Calculated properties

SbS2 [C2/m] was studied in DFT-r2SCAN (remark: without LO-TO splitting), where its highest optical phonon frequency at Γ equals 480 cm^-1.
Within DFT-HSE06, TlSbF₄ [P2₁/m] (remark: without LO-TO splitting) is found to have a highest optical phonon frequency at Γ of 536 cm^-1.
Within DFT-r2SCAN, CaLa₂O₄ [Fd3̄m] (remark: without LO-TO splitting) is found to have a highest optical phonon frequency at Γ of 486 cm^-1.
Within r²SCAN+rVV10, Cd(NO₃)Br [Pna2₁] (remark: without LO-TO splitting) is found to have a highest optical phonon frequency at Γ of 1484 cm^-1.
Within r²SCAN+rVV10, HgGaBSe₄ [Pc] (remark: without LO-TO splitting) is found to have a highest optical phonon frequency at Γ of 598 cm^-1.
Within r²SCAN+rVV10, RbCl5 [I4/mmm] (remark: without LO-TO splitting) is found to have a highest optical phonon frequency at Γ of 479 cm^-1.
Within DFT-r2SCAN, SrBi2Al2O7 [I4/mmm] (remark: without LO-TO splitting) is found to have a highest optical phonon frequency at Γ of 708 cm^-1.
SrAu₂(SO₄)₄ [C2/c] was studied in r²SCAN+rVV10 (remark: without LO-TO splitting), where its highest optical phonon frequency at Γ equals 1374 cm^-1.
Within DFT-r2SCAN, Cs2AgCl [R-3m] (remark: without LO-TO splitting) is found to have a highest optical phonon frequency at Γ of 104 cm^-1.
Within DFT-r2SCAN, tetragonal SmVO₄ [I4₁/amd] (remark: without LO-TO splitting) is found to have a highest optical phonon frequency at Γ of 906 cm^-1. As measured, it has a highest zone-centre phonon of 877 cm⁻¹ (Raman).
Within DFT-r2SCAN, NaLiMoO₄ [Imma] (remark: without LO-TO splitting) is found to have a highest optical phonon frequency at Γ of 910 cm^-1.
Within DFT-r2SCAN, Ba₂CaF₆ [P6̄2m] (remark: without LO-TO splitting) is found to have a highest optical phonon frequency at Γ of 377 cm^-1.
Within DFT-HSE06, RbAlMo₂O₈ [P3̄m1] (remark: without LO-TO splitting) is found to have a highest optical phonon frequency at Γ of 1040 cm^-1.
Pb₂SnTeSe₂ [P3̄m1] was studied in r²SCAN+rVV10 (remark: without LO-TO splitting), where its highest optical phonon frequency at Γ equals 144 cm^-1.
LiNbMoO₆ [R3] was studied in DFT-r2SCAN (remark: without LO-TO splitting), where its highest optical phonon frequency at Γ equals 953 cm^-1.
LiBaPO₄ [P31c] was studied in DFT-r2SCAN (remark: without LO-TO splitting), where its highest optical phonon frequency at Γ equals 1086 cm^-1.
Ag₃TaTe₄ [P4̄3m] was studied in r²SCAN+rVV10 (remark: without LO-TO splitting), where its highest optical phonon frequency at Γ equals 199 cm^-1.
Within r²SCAN+rVV10, Ac2O2(CN2) [P-3m1] (remark: without LO-TO splitting) is found to have a highest optical phonon frequency at Γ of 2087 cm^-1.
lithium sodalite (Li₄Al₃Si₃O₁₂Cl) was studied in DFT-r2SCAN (remark: without LO-TO splitting), where its highest optical phonon frequency at Γ equals 1041 cm^-1.
Within r²SCAN+rVV10, LiAuSe [Cmcm] (remark: without LO-TO splitting) is found to have a highest optical phonon frequency at Γ of 386 cm^-1.
Within DFT-r2SCAN, LiAgF4 [I4/mcm] (remark: without LO-TO splitting) is found to have a highest optical phonon frequency at Γ of 571 cm^-1.
BeCdSi₂As₄ [I4̄] was studied in r²SCAN+rVV10 (remark: without LO-TO splitting), where its highest optical phonon frequency at Γ equals 478 cm^-1.
Within DFT-r2SCAN, KSr2Nb3O10 [Cmcm] (remark: without LO-TO splitting) is found to have a highest optical phonon frequency at Γ of 945 cm^-1.
Na₃Li₄Mg₃Cl₁₃ [P6₃] was studied in DFT-r2SCAN (remark: without LO-TO splitting), where its highest optical phonon frequency at Γ equals 432 cm^-1.